RPBE gives tetragonal Ca2LaO6Ta (I4/m, No. 87) (remark: doubtful: it includes the strain energy of another functional's geometry) an energy of formation of -3.01 eV per atom.

PET-OMat-S (machine-learned potential) gives tetragonal Ga2InN3 (I4/mmm, No. 139) an energy of formation of 0.13 eV per atom.

DFT (LDA) predicts that rhombohedral AgTe2V (R-3m, No. 166) (remark: not the ground state; doubtful: it includes the strain energy of another functional's geometry) has an energy of formation of -0.03 eV per atom.

DFT (PBE) gives monoclinic Al5GaNP5 (Cm, No. 8) an energy of formation of -0.57 eV per atom.

DFT (r2SCAN) gives monoclinic Al2BGaN4 (Cm, No. 8) (remark: doubtful: it includes the strain energy of another functional's geometry) an energy of formation of -1.10 eV per atom.

DFT (PBE) predicts that trigonal AlN2Y (P3m1, No. 156) has an energy of formation of -1.24 eV per atom.

PET-OMAD-S (machine-learned potential) predicts that monoclinic InN5Sc3Y (Cm, No. 8) has an energy of formation of -1.56 eV per atom.

DFT (PBEsol) gives monoclinic BiCa2O6Ta (P21/c, No. 14) an energy of formation of -2.55 eV per atom.

DFT (r2SCAN) gives rhombohedral Li2O6PTa (R-3, No. 148) an energy of formation of -2.51 eV per atom.

DFT (PBE) predicts that tetragonal Mg3O4Zn (P4/mmm, No. 123) has an energy of formation of -2.33 eV per atom.

DFT (PBE) gives rhombohedral Li2NbSe6Ta (R3, No. 146) (remark: doubtful: it includes the strain energy of another functional's geometry) an energy of formation of -0.82 eV per atom.

DFT (PBE) gives tetragonal HfPtRuSi2 (I-4m2, No. 119) an energy of formation of -0.78 eV per atom.

PET-OMAD-S+D3(BJ) (machine-learned potential) predicts that monoclinic S3SeSn2 (P21/m, No. 11) has an energy of formation of -0.53 eV per atom.

DFT (LDA) predicts that W2MoCrN4 (P3m1) (remark: doubtful: it includes the strain energy of another functional's geometry) has an energy of formation of -0.73 eV per atom.

DFT (PBEsol) gives rhombohedral C5GeSi4 (R3m, No. 160) an energy of formation of 0.52 eV per atom.

DFT (PBE) gives K6CTe (P-6m2) (remark: doubtful: it includes the strain energy of another functional's geometry) an energy of formation of 0.27 eV per atom.

DFT (PBEsol) predicts that orthorhombic CoCuSi2 (Pmn21, No. 31) (remark: doubtful: it includes the strain energy of another functional's geometry) has an energy of formation of -0.28 eV per atom.

DFT (PBE) predicts that monoclinic GeHf2N4 (Pm, No. 6) has an energy of formation of -0.95 eV per atom.

DFT (LDA) gives monoclinic MgO2Sn (Pm, No. 6) (remark: doubtful: it includes the strain energy of another functional's geometry) an energy of formation of -1.83 eV per atom.

PET-OMat-S (machine-learned potential) gives cubic AlNi2Ru (Fm-3m, No. 225) an energy of formation of -0.16 eV per atom.

DFT (PBE) gives zinc-blende niobium(III) nitride (remark: doubtful: it includes the strain energy of another functional's geometry) an energy of formation of -0.74 eV per atom. Measurements on NbN (phase not stated) find a formation enthalpy of -236.4 kJ/mol (298.15 K).

PET-MAD-S 1.6 (machine-learned potential) gives Si4Ge5C (R3m) an energy of formation of 0.25 eV per atom.

DFT (LDA) gives HfS2 (P63mc) an energy of formation of -1.78 eV per atom.

DFT (PBE) predicts that Al2Pt (P4/mmm) has an energy of formation of -0.59 eV per atom. When Al2Pt (Fm-3m) is measured, the formation enthalpy is -252 kJ/mol (quoted from the de Boer and Pretorius compilations).

DFT (PBE) predicts that TaNbN2 (P-3m1) (remark: doubtful: it includes the strain energy of another functional's geometry) has an energy of formation of -1.03 eV per atom.

PBEsol+D3(BJ) predicts that Mg2Cd2Se3Te (Cm) (remark: doubtful: it includes the strain energy of another functional's geometry) has an energy of formation of -0.71 eV per atom.

PBE+D3(BJ) gives monoclinic BiS4V (P2/m, No. 10) an energy of formation of -0.53 eV per atom.

DFT (r2SCAN) gives trigonal C3Ta2Zr (P-3m1, No. 164) an energy of formation of -0.88 eV per atom.

PBE+U predicts that Cd2Cr4O9F2 (C2/m) has an energy of formation of -1.92 eV per atom.

PET-OMAD-S (machine-learned potential) predicts that rhombohedral As2Ga4InN3 (R3m, No. 160) has an energy of formation of -0.13 eV per atom.

DFT (PBE) gives trigonal Ba2O9Sn3Sr (P-3m1, No. 164) an energy of formation of -2.17 eV per atom.

MACE-MPA-0 (machine-learned potential) gives orthorhombic Ag4Bi (Ccce, No. 68) an energy of formation of 0.12 eV per atom.